Computed values

Compound, Space group, Theory, Volume [Å³ per atom], experimental value
LiAl2Cr3O8, R3m, r2SCAN+U, 9.6, -
Rb2AuInI6, P1, r2SCAN+rVV10, 44.0, -
LiPtCrO4, Imma, r2SCAN meta-GGA, 10.7, -
RhPtAl2, Fm-3m, r2SCAN meta-GGA, 13.8, -
SrFe2O4, P21/m, r2SCAN+U, 13.1, SrFe2O4 (P21/c): volume 14.32 Å³/atom (diffraction)
Mg(OH)2·H2O, Pc, r2SCAN+rVV10, 7.5, -
Zr3Au2Al, Fd-3m, r2SCAN meta-GGA, 19.7, -
RbBe2F5, R3, r2SCAN meta-GGA, 14.1, RbBe2F5 (P1): volume 14.31 Å³/atom (diffraction)